Computed values

Ge$_{4}$SnSiN$_{8}$ (P1, No. 1); GLLB-SC; mean electron mass: 0.22 electron masses
boron nitride (P$\bar{6}$m2, No. 187), freestanding sheet, 2 layers; rev-vdW-DF2; mean electron mass: 0.94 electron masses
rhombohedral dibismuth tritelluride, freestanding sheet, 2 layers; LDA (VWN); mean electron mass: 0.08 electron masses
Cu3AgBr4 (P-43m); PW91; mean electron mass: 0.13 electron masses
InAlS$_{3}$ (R3c, No. 161); SCAN; mean electron mass: 0.16 electron masses
MgZn$_{5}$GaAl$_{3}$O$_{12}$ (Cm, No. 8); DFT (PBE); mean electron mass: 0.26 electron masses
orthorhombic GeS (Pnma); rVV10 (remark: doubtful); mean electron mass: 0.32 electron masses
WSTe (P$\bar{3}$m1, No. 164), freestanding sheet, 3 layers; PBE+D3(BJ); mean electron mass: 0.69 electron masses
Sc8InGaAl2N12 (P-1); r2SCAN meta-GGA (remark: doubtful); mean electron mass: 0.42 electron masses
Cd2MgZnSn4O12 (R3); DFT (PBE); mean electron mass: 0.19 electron masses
ordered InSe$_{0.5}$S$_{0.5}$ (R3m, No. 160), freestanding sheet, 3 layers; DFT-LDA; mean electron mass: 0.15 electron masses
Cd$_{2}$TiSnO$_{6}$ (R3, No. 146); mBJ (remark: doubtful); mean electron mass: 0.60 electron masses
Li$_{2}$TaNbO$_{6}$ (R3, No. 146); MS2 (remark: doubtful); mean electron mass: 1.27 electron masses
cuprous iodide (P3m1, No. 156); PBE+D3(BJ)+SOC; mean electron mass: 0.22 electron masses [lab value: CuI (F-43m): electron mass 0.3 m_e (quoted handbook value)]
yttrium orthotantalate (P2$_{1}$, No. 4); r2SCAN+rVV10; mean electron mass: 1.36 electron masses
InAlO3 (R3c); DFT (PBE); mean electron mass: 0.27 electron masses